- tetragonal Al₇NP₆ (I4̄m2, tetragonal): DD-r2SCANH calculated electronic band gap 2.50 eV
- rhombohedral AlCl₆Ru (R3̄m, rhombohedral): LDA (remark: not the ground state) calculated electronic band gap 0.00 eV
- Co7Al (Fm-3m), +1.5% uniaxial strain along [001]: PBEsol+SOC calculated electronic band gap 0.00 eV
- Ga3Al2N4P (R3m), +0.5% biaxial strain in the (10-10) plane: HSE06 calculated electronic band gap 0.00 eV
- orthorhombic MoZr₂ (Fmmm, orthorhombic): r2SCAN calculated electronic band gap 0.00 eV
- orthorhombic LaN₂OTa (Ima2, orthorhombic): SG4 calculated electronic band gap 0.90 eV; vs experiment: LaN2OTa (monoclinic perovskite, C2/m): band gap 1.95 eV (powder, UV-vis diffuse reflectance)
- tetragonal ordered BeZn₀.₅Hg₀.₅S₂ (P4̄2m, tetragonal): N12-SX calculated electronic band gap 3.03 eV
- monoclinic ordered Ga₀.₂₅Sc₀.₂₅In₀.₅N (Cm, monoclinic), -2% equibiaxial strain in (100): LAK calculated electronic band gap 2.10 eV
- tetragonal Al₇As₅Sb₂ (I4̄m2, tetragonal): PBEsol calculated electronic band gap 0.93 eV
- tetragonal zircon BiO₄V (I4₁/amd, tetragonal), biaxially strained by +1.6% in the (001) plane, cell otherwise fixed: HSE06 calculated electronic band gap 3.94 eV
- tetragonal AlCaGa₂Zn (I4̄m2, tetragonal), +1.5% equibiaxial strain in (001): LDA calculated electronic band gap 0.00 eV
- Ag2CuSiS4 (I-4): HSE06 calculated electronic band gap 0.00 eV